{"compound": "hexagonal Fe3Ni3Sb2As", "space_group": "P-6, No. 174", "method": "r2SCAN+rVV10", "remark": "not the ground state", "calculated band gap [eV]": 0.00}
{"compound": "tetragonal MnFe2Pd3", "space_group": "P4/mmm, No. 123", "system": "fixed MnFe2Co3 cell", "method": "LDA (VWN)", "calculated band gap [eV]": 0.00}
{"compound": "Sn6STe5", "space_group": "P-3m1", "system": "-1.5% biaxial strain in the (10-10) plane", "method": "DFT-HSE06", "calculated band gap [eV]": 0.00}
{"compound": "wolframite-type gallium tantalate", "system": "+2.4% biaxial strain parallel to (001), zero out-of-plane strain", "experiment": "unstrained GaTaO4 (P2/c): band gap = 4.61 eV (powder, diffuse reflectance)", "method": "GW (G0W0@HSE06)", "calculated band gap [eV]": 5.67}
{"compound": "monoclinic ordered Ga0.5Al0.5As", "space_group": "P2/m, No. 10", "system": "fixed GaAlP2 cell", "method": "HISS", "calculated band gap [eV]": 0.74}
{"compound": "trigonal PbAg2S2", "space_group": "P-3m1, No. 164", "method": "PBE0+SOC", "calculated band gap [eV]": 1.38}
{"compound": "monoclinic ScInAl2N4", "space_group": "P2/m, No. 10", "method": "SCAN0", "calculated band gap [eV]": 4.10}
{"compound": "monoclinic Al2InGa2As5", "space_group": "Cm, No. 8", "method": "DD-PBE0", "calculated band gap [eV]": 1.23}
{"compound": "CdSb-type zinc monoarsenide", "system": "at 16 GPa", "experiment": "ZnAs (Pbca) at ambient pressure: band gap = 0.9 eV (diffuse reflectance)", "method": "PBEsol+D3(BJ)", "calculated band gap [eV]": 0.17}
{"compound": "Na2AlH5", "space_group": "P4/mmm", "method": "PBEsol+D3(BJ)", "calculated band gap [eV]": 1.62}
{"compound": "monoclinic YLuNb2O8", "space_group": "Cm, No. 8", "method": "AM05", "calculated band gap [eV]": 3.36}
{"compound": "rhombohedral TiSnPtS6", "space_group": "R3, No. 146", "system": "+2.4% isotropic strain within the (0001) plane", "method": "HSEsol+SOC", "calculated band gap [eV]": 1.00}
{"compound": "tetragonal InGa2P3", "space_group": "I-4m2, No. 119", "method": "MS2", "calculated band gap [eV]": 1.67}
{"compound": "Hf2Zr2GeSi", "space_group": "C2", "method": "BLYP", "calculated band gap [eV]": 0.00}
{"compound": "orthorhombic SrSn4Se5", "space_group": "Immm, No. 71", "method": "DFT-HSE06", "calculated band gap [eV]": 0.49}
{"compound": "Ag (silver)", "system": "uniaxial [110] strain of +2%, laterally clamped", "experiment": "unstrained Ag (Fm-3m): band gap = 0 eV (a metal, no gap)", "method": "DFT-r2SCAN", "calculated band gap [eV]": 0.00}